DFT results

Al2 Mg1, slab model of the (11-20) surface, ~7 Å thick ({110} of the parent cubic lattice) by PBE (remark: doubtful) => D(E) averaged from about 0.2 eV below to about 0.2 eV above EF 0.535 states/eV per atom
InGaNSb [R3m], (11-20) surface, 3.9 Å film by SevenNet-l3i5 (machine-learned potential) => specific surface energy 0.22 J/m^2
C15 ScAl2 [Fd-3m] by PBEsol => E_f -0.49 eV per atom [experiment: formation enthalpy -141.6 kJ/mol (reaction calorimetry)]
(100) Nb1 O4 Ti1 surface [I-4m2], 7.8 Å thick layer by PBEsol => specific surface energy 0.67 J/m^2
Ni2Cu2Al3 [C2/m], (001) surface, 11.7 Å film by PBE => specific surface energy 1.73 J/m^2
(100) As1 Li1 N4 Na1 P1 surface [I-4], 4.9 Å thick layer by revPBE (remark: doubtful: it includes the strain energy of another functional's geometry) => specific surface energy 1.04 J/m^2
WMoSTe2Se [Pmn21] by PBE+D3(BJ) => average electron effective mass 0.42 m_0
NaLuS2 [R-3m], (11-20) surface, 3.8 Å film by SevenNet-0 (machine-learned potential) => specific surface energy 0.64 J/m^2
Sc2TaNbO8 [P2], neutral Sc vacancy (site 2 of 2), 24-atom cell by PBE => net μ_spin per cell 3 μ_B, maximum local spin moment 0.811 μ_B
MoSeS (molybdenum sulfide selenide) [C2/m], isolated sheet, 1L nanosheet by PET-OMat-S+D3(BJ) (machine-learned potential) => cleaving energy 0.51 J/m^2
Bi2 S3 Sb2 Te3 [C2/m], isolated sheet, 2 layers thick by PBE+D3(BJ) => hole effective mass (harmonic mean over directions) 0.478 m_0
LiGaS₂ (lithium thiogallate) [P-3m1], (10-10) facet, 12.2 Å thick layer by HSE06@PBE => calculated min. direct gap 2.491 eV [experiment: bulk LiGaS2 (Pna21): band gap 3.93 eV (300 K, optical absorption)]
Al6 Ga1 In1 N8 [Pm], neutral missing N atom (site 4 of 8), supercell size: 32 atoms by PBE (remark: doubtful: the moment doesn't fit the electron count, so bands are partly filled on this k-mesh) => net μ_spin per cell 0.519 μ_B, maximum local spin moment 0.137 μ_B
alpha-zirconium [P6₃/mmc] by AM05 => D(E) averaged from about 0.4 eV below to about 0.4 eV above EF 1.190 states/eV per atom
Li2AgSn [Fm-3m], (110) surface, 8.9 Å film by rSCAN => vacuum work function 3.72 eV
NbMn, (010) film, about 11 Å thick ({110} on the underlying cubic axes), with Fe for the outermost Mn by LDA => vacuum work function 4.21 eV
(11-20) CuPt-ordered Ga₂PAs surface, 9.8 Å thick layer by MACE-MPA-0 (machine-learned potential) => specific surface energy 0.64 J/m^2
Au3Sb4Sn2 [P-3m1], Ga substituting for Sb (site 2 of 2), 25% Ga by PBE+D3(BJ) => D(E) averaged from about 0.4 eV below to about 0.4 eV above EF 0.380 states/eV per atom
NbW2 [Fmmm], (010) surface, 11.4 Å film by PET-OMat-S (machine-learned potential) => specific surface energy 2.88 J/m^2
(100) Co1 Ni1 Si4 surface [C2/m], 6.2 Å thick layer by PBEsol (remark: doubtful: the k-mesh, or the interpolation on it, may be too coarse) => D(E) averaged from about 0.2 eV below to about 0.2 eV above EF 0.227 states/eV per atom
Zr3Ge3N8 [R-3m] by PBEsol => εs 32.7
(111) vacancy-ordered double perovskite cesium tellurium chloride surface, 6.0 Å thick layer by MACE-MPA-0 (machine-learned potential) => specific surface energy 0.08 J/m^2
tiemannite (mercury selenide), (110) facet, 6.6 Å thick layer by PBE => average nearest-neighbor distance 2.651 Å, height difference between the highest and lowest nuclei in the film 4.742 Å, smallest interatomic separation 2.632 Å
(001) Al1 Ga1 P2 surface [Pmmn], 21.6 Å thick layer by PBEsol => vacuum work function 4.95 eV